First-principles data

Task: estimate the DFT-PBEsol result for a (100)-oriented film of ordered Hg0.5Zn0.5Se (t_film ≈ 11 Å, surface ∥ parent {10-10}_hex, S replacing the outermost Se).
Answer: computed smallest direct gap 0.903 eV

Q: What does r²SCAN+D3(BJ) give for a (010) slab of orthorhombic Ti5In (space group Amm2, no. 38) (slab thickness = 4.4 Å)?
A: The work function is 3.40 eV.

Task: estimate the DFT-HSE06 result for orthorhombic MoPd5 (space group Cmmm, no. 65).
Answer: computed band gap 0.00 eV

Task: estimate the DFT-r2SCAN result for tungsten-site iridium in cubic WAl12 (space group Im-3, no. 204) (substitution level 1/4).
Answer: lattice constant a 7.521 Å, mean distance from the doped site to its 12 nearest neighbours 2.718 Å and change in volume per atom -0.727 %

Q: What does DFT (LDA) give for tetragonal CsRh2As2 (space group I4/mmm, no. 139)?
A: The computed band gap is 0.00 eV.

Task: estimate the DFT-PBEsol result for a neutral Li interstitial in Sr2InTaO6 (space group C2/m) (30-atom cell).
Answer: computed widest gap near the Fermi level 3.518 eV and computed gap between filled and empty levels 0.000 eV
Measurements on undoped Sr2InTaO6 (P21/c) find a band gap of 3.84 eV (powder, diffuse reflectance).

Task: estimate the DFT-PBEsol result for a (100) slab of tetragonal LiAgSO4 (space group I-4, no. 82) (slab thickness = 12.7 Å).
Answer: computed band gap 2.81 eV

Task: estimate the r²SCAN-L result for a (110) slab of cubic barium fluorosilicate (space group Fm-3m, no. 225) (slab thickness = 15.1 Å).
Answer: ionization energy 7.24 eV

Task: estimate the DFT-r2SCAN result for a (010) slab of orthorhombic Hf2Nb2CN2 (space group Imm2, no. 44) (slab thickness = 4.5 Å).
Answer: computed band gap 0.00 eV

Task: estimate the DFT-HSE06 result for the neutral barium vacancy in tetragonal Ba2Pd4SnSb3 (space group P-4m2, no. 115) (30-atom supercell, referenced to the pure elements) (remark: doubtful: it includes the strain energy of another functional's geometry).
Answer: formation energy 4.00 eV

Q: What does optPBE-vdW give for the neutral carbon vacancy in tetragonal Si4CGe3 (space group P-4m2, no. 115) (64-atom supercell, referenced to the pure elements) (remark: doubtful: it includes the strain energy of another functional's geometry)?
A: The formation energy is 0.18 eV.

Q: What does DFT (LDA) give for a (110)-oriented film of TiFe2Rh (thickness: approx. 8 Å)?
A: The density of states within about 0.2 eV of the Fermi level is 0.804 states/eV per atom, the spin polarisation near the Fermi level is -36.14 % and the largest spin moment on one atom is 2.705 μB.

Q: What does MS-B86bl give for rhombohedral PbCd5Se6 (space group R3, no. 146)?
A: The computed widest gap near the Fermi level is 0.819 eV and the computed gap between filled and empty levels is 0.819 eV.

Q: What does DFT-HSE06 give for a (001) slab of orthorhombic Ti3MoPt (space group Cmcm, no. 63) (slab thickness = 6.6 Å)?
A: The density of states within about 0.2 eV of the Fermi level is 0.587 states/eV per atom.

Q: What does HISS give for a (100) slab of tetragonal IrZn8 (space group I4/mmm, no. 139) (slab thickness = 16.3 Å) (remark: doubtful: it includes the strain energy of another functional's geometry)?
A: The surface energy is 1.00 J/m2.

Q: What does DFT-PBEsol give for strontium-site niobium in cubic perovskite strontium ferrate(IV) (space group Pm-3m, no. 221) (substitution level 1/8)?
A: The density of states within about 0.4 eV of the Fermi level is 0.331 states/eV per atom, the net spin moment of the cell is 26.49 μB and the largest spin moment on one atom is 2.765 μB.

Task: estimate the optB86b-vdW result for monoclinic In8Al8S15I (space group Cm, no. 8).
Answer: density of states within about 0.4 eV of the Fermi level 0.057 states/eV per atom

Task: estimate the DFT-r2SCAN result for La4PtAu3Ge8 (space group Cm).
Answer: formation energy -0.79 eV/atom

Task: estimate the DFT-PBEsol result for a (100) slab of tetragonal Ru2CuAl3 (space group P4/nmm, no. 129) (slab thickness = 6.3 Å).
Answer: work function 4.88 eV

Task: estimate the BEEF-vdW result for the (11-20) surface of Rh3Cu (space group R-3m) (8.0 Å film).
Answer: density of states within about 0.2 eV of the Fermi level 1.445 states/eV per atom

Q: What does DFT-PBEsol give for the neutral phosphorus vacancy (9-fold site) in trigonal MnPdP (space group P31m, no. 157) (27-atom supercell, referenced to the pure elements)?
A: The formation energy is 3.79 eV.

Task: estimate the DFT (LDA) result for the neutral boron interstitial in cubic Co7Al (space group Fm-3m, no. 225) (periodic cell with 32 atoms) (remark: doubtful).
Answer: net spin moment of the cell 34.41 μB

Task: estimate the DFT-r2SCAN result for Zr12ON3 (space group P312).
Answer: density of states within about 0.4 eV of the Fermi level 0.708 states/eV per atom and energy of mixing from Zr3O and Zr3N in the P-31c structure -0.266 meV/atom

Task: estimate the HSEsol result for a sheet of Hf3S4Se2 (space group P31m) (3 layers).
Answer: computed smallest direct gap 2.220 eV